We ran HSE06 on monoclinic In₃Ga₂P₄Sb (space group #8) (sheared by +2.25% between the [100] and [010] axes) and found that its calculated bandgap energy is 1.2 eV.

When cubic CsK₂P (space group #225) is calculated with HSEsol, the calculated bandgap energy is 1.8 eV.

When tetragonal MgCuAgHfTe₄ (space group #82) is calculated with HSE06, the calculated bandgap energy is 1.9 eV.

When tetragonal BaCu₂As₂ (space group #129) (sheared by +1.2% between the [001] and [100] axes) is calculated with r2SCAN+SOC, the calculated bandgap energy is 0.0 eV.

We ran v2-sregTM on As2SSe2 (space group R-3m) (-2.25% biaxial strain in the (0001) plane) and found that its calculated bandgap energy is 0.7 eV. Experiment gives unstrained As2SSe2 (amorphous) an optical gap of 1.94 eV.

When tetragonal Mg₃BN₃ (space group #123) is calculated with LDA, the calculated bandgap energy is 0.3 eV.

When tetragonal scheelite BiVO₄ (space group #88) (uniaxial ε_[001] = +2%, ε⊥ = 0) is calculated with evGW0@r2SCAN, the calculated bandgap energy is 3.9 eV.

When rhombohedral BiAlO₃ is calculated with vdW-DF3-opt2, the calculated bandgap energy is 2.8 eV.

We ran HSE06 on tetragonal ScZrRuAu (space group #99) and found that its calculated bandgap energy is 0.0 eV.

We ran M08-SO on 2H-YCuO₂ (space group #194) and found that its calculated bandgap energy is 6.8 eV. In experiments on YCuO2 (phase not stated), the optical gap is 3.5 eV.

We ran PBEsol on orthorhombic SrTiO₃ (space group #74) and found that its calculated bandgap energy is 2.0 eV. As measured, SrTiO3 (Pm-3m) has a band gap of 3.2 eV (298 K).

We ran HSE06 on monoclinic NbRu₂Pt (space group #12) and found that its calculated bandgap energy is 0.0 eV.

When monoclinic CsAgF₅ (space group #12) is calculated with r2SCAN, the calculated bandgap energy is 0.0 eV.

We ran HSE06 on cubic ZrRhAs (space group #216) and found that its calculated bandgap energy is 1.7 eV.

When rhombohedral CsLi₂AsBr₆ (space group #148) is calculated with HSE06, the calculated bandgap energy is 3.9 eV.

We ran HLE17 on Cs2NaAlCl6 (space group Fm-3m) and found that its calculated bandgap energy is 5.1 eV.

When orthorhombic MgY₂O₄ (space group #63) is calculated with HSE06, the calculated bandgap energy is 4.8 eV.

We ran LDA on hexagonal TiWN₂ (space group #187) and found that its calculated bandgap energy is 0.0 eV.

When tetragonal Ga₅P₂As₂Sb (space group #119) is calculated with PBEsol, the calculated bandgap energy is 0.4 eV.

When monoclinic HfTaVC₂ (space group #5) is calculated with HSE06, the calculated bandgap energy is 0.0 eV.

When rhombohedral Ga₂Al₃N₅ (space group #160) is calculated with r2SCAN0, the calculated bandgap energy is 5.1 eV. When Ga2Al3N5 (alloy, P63mc) is measured, the band gap is 5.0 eV (film, 10 K, band-edge photoluminescence peak).

We ran SCAN0 on tetragonal CsZn₄P₂As (space group #123) and found that its calculated bandgap energy is 1.8 eV.

When Al3Ga2NPAs3 (space group Cm) is calculated with HSE06, the calculated bandgap energy is 1.1 eV.

We ran r2SCAN on cubic ScPdNiGa (space group #216) and found that its calculated bandgap energy is 0.0 eV.

We ran LDA (VWN) on orthorhombic SO₂ (space group #41) and found that its calculated bandgap energy is 2.5 eV.

When rhombohedral SrCaBr₂ (space group #166) (under uniaxial strain of +3% in the [1-100] direction) is calculated with r2SCAN, the calculated bandgap energy is 0.0 eV.

When rhombohedral Al₅N₂P₂As (space group #160) is calculated with r2SCAN+SOC, the calculated bandgap energy is 0.0 eV.

We ran optB86b-vdW on rhombohedral ZrTi₂Se₆ (space group #148) (+4.5% equibiaxial strain in (0001), other strain components zero) and found that its calculated bandgap energy is 0.0 eV.

When InGaAlN3 (space group P3m1) (-3% biaxial strain in the (11-20) plane, other dimensions held) is calculated with HSE06, the calculated bandgap energy is 2.2 eV.

We ran HSE06 on Ga4C3 (space group R-3m) and found that its calculated bandgap energy is 1.1 eV.

When tetragonal Hg₂SiS₄ (space group #121) is calculated with LDA, the calculated bandgap energy is 1.2 eV.

When trigonal SiGe (space group #156) (P = 6 GPa) is calculated with GW (G₀W₀@PBEsol), the calculated bandgap energy is 0.9 eV. Experiment gives Si0.5Ge0.5 (alloy, amorphous) an optical gap of 1.43 eV (film, hydrogenated a-Si,Ge:H, about 50 at.% Ge, magnetron sputtered, Tauc plot).